{"formula": "triclinic Sc2Co2Si", "sg": "#2", "xc": "DFT (r2SCAN)", "lattice parameter a [Å]": 5.018, "cell parameter along the b axis [Å]": 5.050, "c-axis length [Å]": 7.013}
{"formula": "tetragonal Hf3In4", "sg": "#127", "case": "Nb_{Hf} (10-fold site), 1 in 12", "xc": "DFT (r2SCAN)", "lattice parameter a [Å]": 10.24, "c-axis length [Å]": 3.094, "average nearest-neighbor distance at the 10-coordinate dopant site [Å]": 3.026, "relative variation of the volume per atom [%]": -0.231}
{"formula": "monoclinic CaAl2O4", "sg": "#11", "case": "Pb_{Al} (site 1 of 2), 1 in 8", "xc": "hybrid DFT (HSE06)", "lattice parameter a [Å]": 5.739, "cell parameter along the b axis [Å]": 3.823, "c-axis length [Å]": 7.194, "average nearest-neighbor distance at the 6-coordinate dopant site [Å]": 2.238, "relative variation of the volume per atom [%]": 7.130}
{"formula": "trigonal HfMo3Se2Te6", "sg": "#156", "xc": "r2SCAN+rVV10", "lattice parameter a [Å]": 3.565, "c-axis length [Å]": 27.76}
{"formula": "kesterite Cu2ZnSnSe4", "sg": "I-4", "xc": "DFT (r2SCAN)", "lattice parameter a [Å]": 5.697, "c-axis length [Å]": 11.38, "measured": "a = 5.694, c = 11.353 Å (300 K, powder XRD)"}
{"formula": "monoclinic SrCa3Zn", "sg": "#8", "xc": "DFT (r2SCAN)", "lattice parameter a [Å]": 13.59, "cell parameter along the b axis [Å]": 4.213, "c-axis length [Å]": 14.61}
{"formula": "monoclinic La6Cu3Zn10In2Ga9", "sg": "#3", "case": "close pair", "xc": "DFT (r2SCAN)", "lattice parameter a [Å]": 6.109, "cell parameter along the b axis [Å]": 10.62, "c-axis length [Å]": 9.648, "minimum distance between the two indium atoms [Å]": 3.845}
{"formula": "rhombohedral ordered In0.5Ga0.125Al0.375Sb", "sg": "#160", "xc": "DFT (r2SCAN)", "lattice parameter a [Å]": 8.990, "c-axis length [Å]": 22.06}
{"formula": "ScGa3Al2N6", "sg": "R3", "case": "O substituting for N (site 2 of 4), 1 in 24", "xc": "DFT (r2SCAN)", "lattice parameter a [Å]": 5.604, "c-axis length [Å]": 15.32, "average nearest-neighbor distance at the 4-coordinate dopant site [Å]": 2.048, "relative variation of the volume per atom [%]": 0.896}
{"formula": "orthorhombic GdTi2Ir2", "sg": "#69", "xc": "DFT-PBEsol", "lattice parameter a [Å]": 5.945, "cell parameter along the b axis [Å]": 5.948, "c-axis length [Å]": 10.68, "calculated density [g cm⁻³]": 11.21, "nearest-neighbor distance averaged over all atoms [Å]": 2.661, "average bond length from Gd to its 16 closest atoms [Å]": 3.319}
{"formula": "rhombohedral Cr2AlC", "sg": "#166", "case": "Ga_{Al}, 1 in 7", "xc": "DFT-PBEsol", "lattice parameter a [Å]": 2.811, "c-axis length [Å]": 19.22, "average nearest-neighbor distance at the 12-coordinate dopant site [Å]": 2.756, "relative variation of the volume per atom [%]": -0.087}
{"formula": "tetragonal Rh2AgSe4", "sg": "#141", "case": "Te_{Se}, 1 in 16", "xc": "DFT (r2SCAN)", "lattice parameter a [Å]": 7.509, "c-axis length [Å]": 10.64, "average nearest-neighbor distance at the 4-coordinate dopant site [Å]": 2.628, "relative variation of the volume per atom [%]": 1.285}